DFT results

formula; space group; system; theory; remark; ω_max(Γ) [cm-1]; measured
Zr₃CN₂; P-3m1; -; PET-MAD-S 1.6 (machine-learned potential); without LO-TO splitting; 537; -
AgZnN; F-43m; -; MACE-MPA-0 (machine-learned potential); without LO-TO splitting; 146; -
ordered Ga₀.₅Al₀.₅P; P-4m2; -; PBEsol; without LO-TO splitting; 451; -
SrGe4; I4/mmm; -; r2SCAN; without LO-TO splitting; 193; -
Heusler SnAg₂Li; -; -; rev-vdW-DF2; without LO-TO splitting; 268; -
NbTaN; P3m1; -; SevenNet-l3i5 (machine-learned potential); without LO-TO splitting; 603; -
AgMo₃; Pm-3n; -; PBEsol; without LO-TO splitting; 232; -
scheelite calcium wolframate; -; -; PET-OMAD-S (machine-learned potential); without LO-TO splitting; 897; highest zone-centre phonon = 912 cm⁻¹ (scheelite, single crystal, Raman, Ag mode)
Cd₂MgTe₃; I-4m2; -; PBEsol; without LO-TO splitting; 261; -
Cu₂TaZr; P-6m2; -; PBEsol; without LO-TO splitting; 211; -
Al₃Co; P4/mmm; -; EAM (force field); without LO-TO splitting; 301; -
NiMgP; F-43m; -; PBEsol; without LO-TO splitting; 325; -
TiLi2Al; Fm-3m; -; optB88-vdW; without LO-TO splitting; 457; -
rock-salt potassium fluoride; -; at a pressure of 5 GPa; AM05; without LO-TO splitting; 235; KF (Fm-3m) at ambient pressure: highest zone-centre phonon = 185.8 cm⁻¹
MgGeO₂; R-3m; -; LDA+U; without LO-TO splitting; 502; -
δ′-niobium(III) nitride; P6₃/mmc; -; SevenNet-0 (machine-learned potential); without LO-TO splitting; 499; -